HSE06 run on Pb₂ZrTiO₆ (space group I4mm), -2.4% biaxial strain in the (001) plane finished: computed bandgap energy = 3.42 eV
HSE06@PBE run on NaNbO₃ (space group R3m), +3.6% biaxial strain in the (11-20) plane, other dimensions held finished: computed bandgap energy = 4.56 eV; vs observed: unstrained NaNbO3 (Pbcm): band gap 3.48 eV
HSE06@PBE run on KLiNb2O6 (space group R32) finished: computed bandgap energy = 3.80 eV
LDA run on SnGeO2S2 (space group Cmmm) finished: computed bandgap energy = 0.00 eV
HSE06@PBE run on MgCdZnO₃ (space group P3m1), -1% biaxial strain in the (11-20) plane finished: computed bandgap energy = 2.77 eV
BLYP run on MoAlN (space group P4/nmm), on the lattice of NbAlN finished: computed bandgap energy = 0.00 eV
HSE03 run on CuAu-ordered GaAlAs2 (space group P-4m2) finished: computed bandgap energy = 1.76 eV
HSEsol run on Sc₂GaN₃ (space group P6̄m2) finished: computed bandgap energy = 1.92 eV
HSE06@PBE run on NaMgAs (space group P4/nmm), +1.5% uniaxial strain along [001] finished: computed bandgap energy = 1.57 eV
HSE06 run on GaSc₅N₆ (space group P6̄m2) finished: computed bandgap energy = 2.10 eV
PBE run on SnSiO₄ (space group F4̄3m) finished: computed bandgap energy = 2.38 eV
PBEsol run on TiSi₆C₇ (space group R3m), +1.5% biaxial strain in the (0001) plane finished: computed bandgap energy = 0.95 eV
revPBE run on Y₂FeCo₃B₄ (space group C222), +3.6% uniaxial strain along [001] finished: computed bandgap energy = 0.00 eV
HSE06 run on rhombohedral Al₄C₃ (space group R3̄m), +3% biaxial strain in the (0001) plane, other dimensions held finished: computed bandgap energy = 2.12 eV; vs observed: unstrained Al4C3 (R-3m): band gap 2.3 eV (single crystal, optical absorption)
HSE06@PBE run on YGa2AlN4 (space group Pm) finished: computed bandgap energy = 2.84 eV
WC+SOC run on MgSnCSe (space group R3m) finished: computed bandgap energy = 0.00 eV
PBE0@PBE run on GeSi₇C₈ (space group Cm) finished: computed bandgap energy = 3.73 eV
HSE06@PBE run on MoSeTe, sheet finished: computed bandgap energy = 1.87 eV
BLYP run on RuNbN₂ (space group P3m1), at 3 GPa finished: computed bandgap energy = 0.00 eV
HSE06@PBE run on GeSiN₂O (space group Cm), -1.5% uniaxial strain along [100], other dimensions held finished: computed bandgap energy = 5.00 eV
LDA run on SiSSe (space group P3m1) finished: computed bandgap energy = 0.48 eV
r²SCAN run on Lu₂Ni₃Si₅ (space group Ibam), -1% uniaxial strain along [010] finished: computed bandgap energy = 0.00 eV
PBEsol run on 2H-SiGe finished: computed bandgap energy = 0.41 eV; vs observed: Si0.5Ge0.5 (alloy, amorphous): optical gap 1.43 eV (film, hydrogenated a-Si,Ge:H, about 50 at.% Ge, magnetron sputtered, Tauc plot)
MS2 run on IrNiCu2 (space group P4mm) finished: computed bandgap energy = 0.00 eV
HSE06@PBE run on LuGa2AlO6 (space group Cm), -3% biaxial strain in the (001) plane finished: computed bandgap energy = 4.89 eV
PBE run on BaAlGe (space group P6̄m2), +2.25% biaxial strain in the (0001) plane, other dimensions held finished: computed bandgap energy = 0.00 eV; vs observed: unstrained BaAlGe (P-6m2): band gap 0 eV (a metal, no gap)
PBE0@PBE run on MgZnO₂ (space group P3m1), +1.5% uniaxial strain along [0001] finished: computed bandgap energy = 4.09 eV; vs observed: MgZnO2 (alloy, P63mc): band gap 4.5 eV (film)
PBE0 run on TiGe2O6 (space group C2) finished: computed bandgap energy = 6.80 eV
LDA run on C15 HfV2 (space group Fd-3m), -2% biaxial strain in the (001) plane finished: computed bandgap energy = 0.00 eV; vs observed: unstrained HfV2 (C15 Laves (MgCu2 type), Fd-3m): band gap 0 eV (a metal, no gap)
rev-vdW-DF2 run on α′-Ag₃In finished: computed bandgap energy = 0.00 eV
HSE06@PBE run on Al₂Ga₂P₃As (space group Pm), at 2 GPa finished: computed bandgap energy = 1.90 eV
PW91 run on Sr2TiMnO6 (space group P4/mmm) (remark: not the ground state) finished: computed bandgap energy = 0.00 eV